Calculated properties

[WC] altaite (lead telluride): calculated band gap = 0.64 eV; vs observed: band gap = 0.19 eV (rock salt, 4 K, earlier experiment)
[AM05+SOC] TaVC (space group P3m1, #156): density of states within about 0.2 eV of the Fermi level = 0.404 states/eV per atom, mean Fermi velocity = 2.384 10⁵ m/s
[GGA-PBEsol] Al4SbP3 (space group P-43m, #215): mean lattice thermal conductivity at 300 K = 32.19 W/(m K), mean lattice thermal conductivity at 300 K with a single isotope of each element = 32.85 W/(m K)
[DFT-LDA] antifluorite K2O (space group Fm-3m): volume = 19.5 Å³/atom; vs observed: volume = 22.22 Å³/atom (diffraction)